crystal & space group & case & method & remark & calculated band gap [eV] & experiment \\
\hline
Al3AsSe6 & P31m & - & r2SCAN+rVV10 & - & 2.03 & - \\
Rb2Mg3Mo6O16 & P-3m1 & - & HSE06 & - & 1.65 & - \\
Ni$_{4}$Ga$_{3}$Sb & R3 & - & r2SCAN+rVV10 & - & 0.00 & - \\
Be$_{4}$HfO$_{6}$ & I-42m & - & r²SCAN & - & 3.17 & - \\
Lu$_{3}$AlO$_{6}$ & R-3 & - & HSE06 & - & 6.13 & - \\
Sr$_{3}$Ir$_{2}$O$_{9}$ & R-3c & - & HSE06 & - & 2.24 & - \\
LuIn$_{3}$ & Pm-3m & - & r²SCAN & - & 0.00 & band gap 0 eV (AuCu3 type, a metal, no gap) \\
BS & R3m & - & HSE06+D3 & - & 2.78 & BS (rhombohedral layered r-BS, R-3m): band gap 3.1 eV (powder, 300 K, UV-visible absorption spectroscopy) \\
K$_{4}$Nb$_{20}$WO$_{55}$ & P4/m & - & HSE06 & - & 2.64 & - \\
AgAlSn$_{2}$S$_{4}$ & P2$_{1}$/c & start: r²SCAN & GW (G0W0 from r2SCAN) & - & 2.71 & - \\
TiRuIrAl & Pmma & - & r²SCAN & - & 0.00 & - \\
LiAuF$_{4}$ & Cmc2$_{1}$ & - & r2SCAN+rVV10 & - & 2.60 & - \\
Li$_{2}$HgAl$_{2}$S$_{5}$ & C2 & - & HSE06 & - & 3.64 & - \\
Mg$_{2}$SbBr$_{4}$ & R-3m & - & HSE06 & - & 0.95 & - \\
AgPb$_{2}$Nb$_{3}$O$_{10}$ & Cm & - & HSEsol & - & 1.72 & - \\
TiMnSi & P-62m & - & r²SCAN & - & 0.00 & - \\
ZrNb$_{21}$S$_{36}$F$_{7}$ & Cm & spin-restricted & r2SCAN+rVV10 & - & 0.00 & - \\
KZnH$_{3}$ & C2/c & - & HSE06 & - & 5.37 & - \\
Na$_{2}$IrN & Immm & - & HSE06 & - & 0.00 & - \\
AgInSnSe$_{2}$S$_{2}$ & Imma & - & DD-r2SCANH with spin-orbit coupling & - & 1.27 & - \\
MgBeTe2 & Pna21 & - & G0W0 with spin-orbit coupling & - & 3.73 & - \\
ZnBe$_{3}$Te$_{4}$ & P3m1 & - & DD-r2SCANH with spin-orbit coupling & - & 2.38 & - \\
Ba$_{4}$O(O$_{2}$)$_{3}$ & P4mm & - & HSE06 & - & 3.68 & - \\
CaSnF6 & P21/c & - & HSE06 & - & 7.90 & - \\
HfTiO$_{4}$ & P-1 & - & HSE06 & - & 4.92 & HfTiO4 (orthorhombic, Pbcn): optical gap 3.42 eV (film, as deposited, indirect allowed transition, XPS Hf:Ti 0.48:0.52, optical absorption) \\
BeSb2 & C2/c & - & HSE06 & - & 0.64 & - \\
NdSmAl$_{2}$O$_{6}$ & R32 & - & HSE06 & 4f levels left out & 5.99 & - \\
beta-TeO$_{3}$ & - & - & DD-r2SCANH with spin-orbit coupling & - & 3.97 & band gap 3.25 eV (VF3-type rhombohedral (phase I, beta-TeO3), powder) \\
HgInPSe & R3m & - & HSE06 & - & 0.64 & - \\
murdochite-type Mg$_{6}$MnO$_{8}$ & - & - & r2SCAN+U & - & 3.28 & - \\
K2FeGeSi2O9 & P21/m & - & r2SCAN+U & - & 0.00 & - \\
GaTaO4 & C2/m & - & HSE06 & - & 5.85 & GaTaO4 (P2/c): band gap 4.61 eV (powder, diffuse reflectance) \\